Computed values

formula, symmetry, system, method, remark, result, lab value
ordered Zr0.5Ti1.5Ge, Fmm2, +1.6% [100] uniaxial strain, r2SCAN meta-GGA, -, volume per atom 17.3 Å^3/atom, -
BaCaMnO4, I4mm, +1% [001] uniaxial strain, r2SCANh, -, magnetic moment 0.00 μ_B/atom, -
TaTiNb4Ge4, P4/m, ε_biax = +1.5% in the (110) plane, r2SCAN meta-GGA, -, DOS within ~0.2 eV of EF 0.507 states/eV per atom; strain energy per atom 7.438 meV atom⁻¹; direction-averaged in-plane stress σip (positive for tension) 4.834 GPa, -
rhombohedral ScCuO2, -, ε_biax = +3% in the (11-20) plane, PET-MAD-S 1.6 (machine-learned potential), -, strain energy per atom 23.32 meV atom⁻¹; direction-averaged in-plane stress σip (positive for tension) 9.190 GPa, -
C2H8N2, P21/c, at 2 GPa, r2SCAN+D3(BJ), -, volume per atom 6.1 Å^3/atom, "C2H8N2 (P21/c) at ambient pressure: volume 7.22 Å³/atom (296 K, diffraction)"
Cu2ZnO4, I41/a, ε_biax = -1.2% in the (001) plane, DFT (PBEsol), doubtful, hole effective mass (harmonic mean over directions) 3.338 m₀, -
HgZn6S7, R3m, -, PET-OMat-S+D3(BJ) (machine-learned potential), without LO-TO splitting, top zone-centre optical mode 347 cm⁻¹, -
NpB12, Fm-3m, -, DFT-LDA, -, magnetic moment 0.22 μ_B/atom, -
C5H5ClIAs, P21/m, at 3 GPa, rVV10, doubtful: the cell isn't fully relaxed, hole effective mass (harmonic mean over directions) 1.773 m₀, -
V3GaO8, Cm, (010)-layered antiferromagnetic order, GAM, doubtful: it includes the strain energy of another functional's geometry, relative energy vs. FM start 10.52 meV per V atom, -
Mg4InSe5, I4/mmm, -, PET-OMAD-S (machine-learned potential), -, shear modulus (VRH average) 36.00 GPa; E_VRH 89.85 GPa; C11 110.3 GPa; C12 42.42 GPa; C13 29.78 GPa; C33 110.5 GPa, -
RuCuCo, Pmm2, -, DFT-LDA, -, magnetic moment 0.50 μ_B/atom, -
VMnCoPd, Pmmm, -, r2SCAN meta-GGA, doubtful, formation energy -0.24 eV/atom, -
tantalum (Ta), Fd-3m, -, DFT-LDA, -, volume per atom 17.8 Å^3/atom, "Ta (P-421m): volume 18.44 Å³/atom (295 K, diffraction)"
Pd2AuAgSn4, P-3m1, -, LAK, doubtful: it includes the strain energy of another functional's geometry, formation energy -0.08 eV/atom, -
CaSbSe2F, P4/nmm, -, PET-MAD-S 1.6+D3(BJ) (machine-learned potential), -, lowest zone-centre optic mode frequency (negative when imaginary) -81.51 cm⁻¹, -
Au4In, Imma, -, PBEsol+SOC, -, theoretical Eg 0.00 eV, -
Cs2NaTiCl6, Fm-3m, at 3 GPa, SOGGA11, -, theoretical Eg 0.00 eV, -
BaInAlO4, I4mm, -, DFT (PBEsol), -, average electron effective mass 0.26 m₀, -
Zr4LiC2Bi, P-6m2, -, DFT-LDA, -, theoretical Eg 0.00 eV, -
LiHfIrSi, F-43m, -, SCAN+rVV10, -, formation energy -0.96 eV/atom, -
Ta2CoCuAl4, R-3m, -, SevenNet-0 (machine-learned potential), -, volume per atom 14.9 Å^3/atom, -
NbAu3Zn2, P4/mmm, -, DFT (PBEsol), -, volume per atom 15.9 Å^3/atom, -
Cd3S2Se, R3m, -, r2SCAN meta-GGA, -, formation energy -0.80 eV/atom, -
ZnCN2, R-3m, +2% uniaxial strain along [1-100], rev-vdW-DF2, -, theoretical smallest valence-to-conduction band gap at the same k-point 3.122 eV, -
ordered Hg0.25Zn0.75S0.5Se0.5, R3m, "(0001) in-plane biaxial strain of +2%, no out-of-plane cell relaxation", HSE06 hybrid DFT, -, theoretical Eg 1.12 eV, -
AgCuSe6, C2/m, -, DFT-LDA, -, DOS within ~0.2 eV of EF 0.352 states/eV per atom, -
CoRuNi2Si4, P4mm, -, r2SCAN meta-GGA, doubtful: it includes the strain energy of another functional's geometry, formation energy -0.42 eV/atom, -
CaCuSbTe3, P21/m, -, SG4, -, formation energy -0.54 eV/atom, -
Ag2ZnSiSe2Te2, C2, +1% [100] uniaxial strain, DFT (PBEsol), -, "strain energy per atom 0.299 meV atom⁻¹; σ (uniaxial, tension positive) 0.408 GPa", -
ordered CaMg0.5Hg0.5P2, I-4m2, -, MACE-MPA-0 (machine-learned potential), -, volume per atom 21.1 Å^3/atom, -
ordered Sn2ZnS1.5Se1.5, C2/m, at 4.5 GPa, r2SCAN meta-GGA, -, maximum first-shell S–neighbour separation r_max 2.863 Å; ΔV/V -8.071 %, -